First-principles data

## SnMg2Se3 (space group Immm, orthorhombic), Ga_{Sn}, 1/5 substitution
r²SCAN results
a-axis lattice constant: 3.986 Å
lattice constant b: 5.646 Å
c-axis length: 12.06 Å
average distance from the impurity site to the 6 nearest atoms: 2.853 Å
ΔV_atom/V_atom: -2.118 %

## HfPtSi (space group Pnma), neutral Pt-on-Si antisite, 24-atom cell, from the pure elements
PBEsol results
remark: doubtful: it includes the strain energy of another functional's geometry
formation enthalpy: 1.6 eV

## L11 CoPt (space group R-3m), (11-20) surface, 9.3 Å film
PBEsol results
net spin moment: 1.1 μB per atom

## InHg (space group R-3m, rhombohedral), (11-20) surface, 9.3 Å slab
PBE results
electronic density of states near the Fermi level (within about 0.2 eV): 0.433 states/eV per atom

## PbGe (space group F-43m, cubic), (110) surface, 9.1 Å slab
PBE results
average nearest-neighbor distance ⟨d_NN⟩: 2.785 Å
slab thickness d between the centres of the outermost atoms: 7.586 Å
min. internuclear distance: 2.762 Å

## Nb6SrBaO12 (space group R3m, rhombohedral)
PBE results
remark: doubtful: it includes the strain energy of another functional's geometry
formation enthalpy: -2.1 eV/atom

## CaFCl (space group Pmmn, orthorhombic), Se_{Cl}, doped with 12.5% selenium and biaxially strained by +1.2% in the (100) plane
PBE+D3 results
total magnetization of the cell: 1 μB
maximum site-projected spin moment: 0.710 μB

## CdCsBr3 (space group P63/mmc, hexagonal)
revTPSS results
theoretical band gap: 3.2 eV
experimental value: optical gap 4.1 eV (experimental value quoted from earlier work)

## W2CrMoO12 (space group Cm)
r2SCAN+rVV10 results
mean atomic volume: 12 Å³/atom

## diamond-cubic Ge, (110) surface, hydrogen-terminated film, 10.1 Å thick
PBEsol results
valence band maximum below the vacuum level: 4.3 eV

## VMoWS6 (space group Cm, monoclinic), nanosheet, 2L
rev-vdW-DF2 results
cleaving energy: 0.4 J m⁻²

## AlGa2In3N6 (space group Cm, monoclinic), Si_{Ga} (site 1 of 2), 1/6 substitution
r2SCAN+rVV10 results
energy of substitution: -0.5 eV

## RuMoGe2 (space group P21, monoclinic), (100) surface, 9.8 Å slab
PBE results
remark: doubtful: it includes the strain energy of another functional's geometry
surface energy γ: 2.0 J m⁻²

## BN (space group P-6m2), sheet, 1 layer
LDA results
valence band maximum below the vacuum level: 6.1 eV

## NiCoSi4 (space group I41/amd, tetragonal), (110) surface, 7.6 Å slab
rev-vdW-DF2 results
electron work function: 5.2 eV

## ReWO6 (space group P4/mmm, tetragonal)
PBE results
a-axis lattice constant: 5.395 Å
c-axis length: 3.813 Å
ρ: 6.973 g/cc
average nearest-neighbor distance ⟨d_NN⟩: 1.898 Å
avg. distance from Re to its 6 NNs: 1.897 Å

## In2Sn2Au (space group C222, orthorhombic)
vdW-DF-cx results
electronic density of states near the Fermi level (within about 0.4 eV): 0.409 states/eV per atom

## Al4YLa3O12 (space group Im-3m, cubic)
SevenNet-0 (machine-learned potential) results
formation enthalpy: -3.3 eV/atom

## VSi2, (0001) thin film, ≈8 Å thick, V → Ti substitution at the outermost V sites
PBE results
remark: doubtful
electronic density of states near the Fermi level (within about 0.2 eV): 0.755 states/eV per atom

## W3Nb2 (space group C2/m, monoclinic), (110) surface, 8.5 Å slab
PBEsol results
electronic density of states near the Fermi level (within about 0.2 eV): 0.694 states/eV per atom

## Bi3Sb3Se5S4, nanosheet
LAK results
average electron effective mass: 0.17 m₀

## PbMg2I6 (space group Cm)
PBEsol+D3(BJ) results
theoretical band gap: 2.1 eV

## SnCrTe3, sheet
PBE results
valence band maximum below the vacuum level: 4.7 eV

## In6P3Sb2As (space group P31m, trigonal)
optB86b-vdW results
remark: doubtful: it includes the strain energy of another functional's geometry
formation enthalpy: -0.1 eV/atom